First-principles data

Compound; Symmetry; System; measured; Functional; Remark; Result
InNi3F7; Imma; -; -; r2SCAN meta-GGA; -; largest local magnetic moment (spin contribution) 1.760 μ_B
CrBr2; C2/m; at 3 GPa; -; LDA (VWN); not the ground state; largest local magnetic moment (spin contribution) 3.525 μ_B
TaReSe3Te; P3m1; at 1.5 GPa; -; PBE+D3(BJ); doubtful; largest local magnetic moment (spin contribution) 0.308 μ_B
Co17 Fe2 La5; R-3m, rhombohedral; -; -; GGA-PBE; -; largest local magnetic moment (spin contribution) 2.590 μ_B
F5 K1 V1; Pmc21, orthorhombic; -; -; r2SCAN meta-GGA; -; largest local magnetic moment (spin contribution) 0.960 μ_B
VCuO2; P63/mmc; at 3 GPa; -; GGA-PBE; doubtful; largest local magnetic moment (spin contribution) 1.746 μ_B
Al1 Te4 V1; -; 2D sheet; -; HSE06 hybrid DFT; not the ground state; largest local magnetic moment (spin contribution) 1.369 μ_B
Cr2 O9 Re2; Fdd2, orthorhombic; -; -; PBE+U; -; largest local magnetic moment (spin contribution) 2.920 μ_B
Bi1 Ca1 Mn2 Sb1; P3m1, trigonal; +1.6% uniaxial strain along [11-20]; -; DFT-LDA; -; largest local magnetic moment (spin contribution) 3.296 μ_B
MnSe; I-4m2; -3.6% biaxial strain in the (110) plane; -; r2SCAN meta-GGA; -; largest local magnetic moment (spin contribution) 4.299 μ_B
Bi4CoNi3O12; P-1; -; -; PBE+U; -; largest local magnetic moment (spin contribution) 2.680 μ_B
C1 Co2 Ta4; Fd-3m, cubic; -; -; GGA-PBE; -; largest local magnetic moment (spin contribution) 0.650 μ_B
Bi1 Fe1 O6 Pb2; P4/mmm, tetragonal; -; -; GGA-PBE; -; largest local magnetic moment (spin contribution) 3.076 μ_B
Cr1 O4 Si1 Tl1; P213, cubic; -; -; PBE+U; -; largest local magnetic moment (spin contribution) 2.830 μ_B
Cd1 Cl4 Co1; C2/m, monoclinic; +2.4% biaxial strain in the (100) plane, other dimensions held; -; rev-vdW-DF2; -; "largest local magnetic moment (spin contribution) 2.504 μ_B; strain energy per atom 5.728 meV/atom; mean biaxial stress (tension positive) 2.032 GPa"
Cu2SeSO8; Amm2; -2% biaxial strain in the (001) plane; -; GGA-PBE; -; largest local magnetic moment (spin contribution) 0.790 μ_B
RbMnPbF7; Cmcm; -; -; PBE+U; -; largest local magnetic moment (spin contribution) 4.620 μ_B
manganese metagermanate ilmenite; -; +2.4% biaxial strain in the (0001) plane, other dimensions held; unstrained MnGeO3 (R-3): ordered moment 4.6 μB (for Mn, 4.2 K, time-of-flight neutron powder diffraction); GGA-PBE; -; largest local magnetic moment (spin contribution) 4.787 μ_B
Ag2 Co1 F7 Sc1; Imma, orthorhombic; -; -; r2SCAN meta-GGA; -; largest local magnetic moment (spin contribution) 2.760 μ_B
Eu2ZnB6O12; R-3; -; -; PBE+U; -; largest local magnetic moment (spin contribution) 6.740 μ_B
Rb2InFeF6; Fm-3m; -; -; PBE+U; -; largest local magnetic moment (spin contribution) 4.380 μ_B
Bi2 Mn1 Te4; R-3m, rhombohedral; +4.5% uniaxial strain along [11-20], other dimensions held; unstrained Bi2 Mn1 Te4 (R-3m): ordered moment 4.04 μB (for Mn, 10 K, neutron powder diffraction); PBE+D3(BJ); not the ground state; "largest local magnetic moment (spin contribution) 4.276 μ_B; strain energy per atom 12.74 meV/atom; σ_uniaxial (tensile > 0) 2.812 GPa"
Al1 Cl2 Cr1 O2; Pmm2, orthorhombic; +1.5% uniaxial strain along [010]; -; rev-vdW-DF2; -; "largest local magnetic moment (spin contribution) 2.812 μ_B; strain energy per atom 2.094 meV/atom; σ_uniaxial (tensile > 0) 3.019 GPa"
cubic perovskite rubidium trifluoromanganate; -; +3% uniaxial strain along [110], other dimensions held; -; DFT-LDA; -; "largest local magnetic moment (spin contribution) 4.018 μ_B; σ_uniaxial (tensile > 0) 3.493 GPa"